formula, symmetry, system, functional, remark, atomic volume [Å3/atom], expt.
HfTi4N5, Immm, -, DFT (PBE), -, 10.1, -
Co2Al5, P6_3/mmc, +3% equibiaxial strain in (0001), PET-OMAD-S (machine-learned potential), -, 14.0, unstrained Co2Al5 (P63/mmc): volume 13.67 Å³/atom (diffraction)
PbGeO3, Pm-3m, +2% strain applied along the [001] axis, vdW-DF-cx, -, 11.8, "unstrained PbGeO3 (R-3): volume 17.08 Å³/atom (293 K, diffraction)"
TaVO5, I4mm, at 5 GPa, PET-OMat-S+D3(BJ) (machine-learned potential), -, 16.8, TaVO5 (Pnma) at ambient pressure: volume 16.19 Å³/atom (diffraction)
VGeSi, Fdd2, -, DFT (PBEsol), -, 13.4, -
SiGeAs2O, P2_1, -, SevenNet-l3i5 (machine-learned potential), doubtful: it relaxed to a cell whose proportions differ from the given one's by over 8%, 21.1, -
Au4AgIn2Sn, Pmm2, -0.75% strain applied along the [100] axis, DFT (PBEsol), -, 19.9, -
PbBr2, Cmce, -, rev-vdW-DF2, doubtful: a label or description may not fit the structure that was computed, 36.4, PbBr2 (Pnma): volume 30.34 Å³/atom (diffraction)
Hf3CN2, C2/m, "C2/m configuration, 44% heteroatomic pairs", PET-OMAD-S (machine-learned potential), -, 11.7, -
SiO2, P6_322, -, DFT (PBE), -, 16.3, SiO2 (P3221): volume 12.55 Å³/atom (diffraction)
In5AlN6, P3m1, -, GFN1-xTB (tight binding), -, 16.5, -
WMoN2, Pmm2, +1% equibiaxial strain in (001), DFT (PBEsol), -, 10.2, -
In5AlAs6, P-4m2, at 6 GPa, PET-MAD-S 1.6 (machine-learned potential), -, 25.2, -
wurtzite ZnO, P6_3mc, -, SevenNet-l3i5 (machine-learned potential), -, 12.4, "volume 11.90 Å³/atom (293 K, diffraction)"
Ti2AlGaO6, R3, -1.5% equibiaxial strain in (0001), DFT (PBEsol), -, 9.7, -
CuAu-ordered InGaP2, -, -, PET-MAD-S 1.6+D3(BJ) (machine-learned potential), -, 22.5, -